At the MACE-MPA-0 (machine-learned potential) level, SnPb3Se2Te2 in C2/m, #12 shows a Hill shear modulus of 20.22 GPa and a Young's modulus (Voigt–Reuss–Hill average) of 51.83 GPa.

At the BLYP level, cubic strontium hafnium oxide in Pm-3m, #221 (pressure: 9 GPa) shows an effective mass of electrons of 0.48 m_e.

At the PBE level, copper antimony disulphide in R3m, #160 shows a density of 4.571 g/cm^3, a mean NN distance of 2.388 Å, a cell parameter a of 3.829 Å, a c lattice constant of 21.41 Å and a mean distance between the S site and its first-shell neighbors of 2.275 Å. As measured, CuSbS2 (chalcostibite, Pnma) has a density of 4.95 g/cm³ (natural mineral).

According to EAM (force field), Pd2CuAg in C2/m, #12 has a wavenumber of the lowest-lying optical phonon at the Brillouin zone centre (negative if imaginary) of 82.46 cm⁻¹.

At the PET-OMat-S (machine-learned potential) level, HfV3O8 in C2/m, #12 shows a Hill shear modulus of 107.6 GPa, a Young's modulus (Voigt–Reuss–Hill average) of 277.4 GPa, a ν_H of 0.289, a longitudinal wave speed c_L in a polycrystal of 7.884 km s⁻¹, an aggregate shear-wave velocity V_S of 4.296 km s⁻¹ and a Debye temperature from elastic constants of 643.5 K.

According to PBEsol, AuCu2Br3 in P3m1, #156 has a density of 6.628 g/cm^3, a mean NN distance of 2.411 Å, a cell parameter a of 3.955 Å, a c lattice constant of 20.86 Å and a mean distance between the Br site and its first-shell neighbors of 2.433 Å.

According to revPBE, a 2D sheet of RuNbS4 has an average DOS within approximately ±0.2 eV of the Fermi level of 0.322 states/eV per atom.

According to r²SCAN, In3Ga3P5As in P3m1, #156 (remark: doubtful: it includes the strain energy of another functional's geometry) has an E_form of -0.40 eV atom⁻¹.

At the AM05 level, Ag2PdPbO4 in I-4m2, #119 shows an E_form of -0.43 eV atom⁻¹.

According to HSE06, GeBiInSe4 in I-4m2, #119 has a calculated E_gap of 0.00 eV.

According to MACE-MPA-0 (machine-learned potential), InCuO in Cmme, #67 has an E_form of -0.54 eV atom⁻¹.

According to PBEsol, rock-salt hafnium monocarbide in Fm-3m, #225 has an average volume per atom of 12.3 Å^3/atom.

At the PBE level, Ru2PtCuAl2 in P4/mmm, #123 shows an average volume per atom of 13.7 Å^3/atom.

According to Stillinger-Weber (force field), a 2D sheet of MoSTe (uniaxial ε = +1% along the shortest lattice translation) has a strain energy of 0.762 meV/atom and a uniaxial membrane stress (negative in compression) of 0.738 N/m.

According to MEAM (force field), zinc-blende carborundum has an energy difference ΔE with respect to the P63mc phase of -5.94 meV/atom.

At the HSE06 level, Ag2GeS3 in Cc, #9 shows a calculated E_gap of 1.29 eV. In experiments on Ag2GeS3 (Cmc21), the optical gap is 2.04 eV (extrapolated as for an indirect gap, at an unstated temperature, by diffuse reflectance, on a polycrystalline sample).